Simulation summary

Calculations on rock salt rubidium iodide in Fm-3m, no. 225 with MS2 yield a formation energy per atom of -1.58 eV/atom. Measurements on it find a formation enthalpy of -330 kJ/mol, or -1.7 eV/atom (298 K, thermochemical table).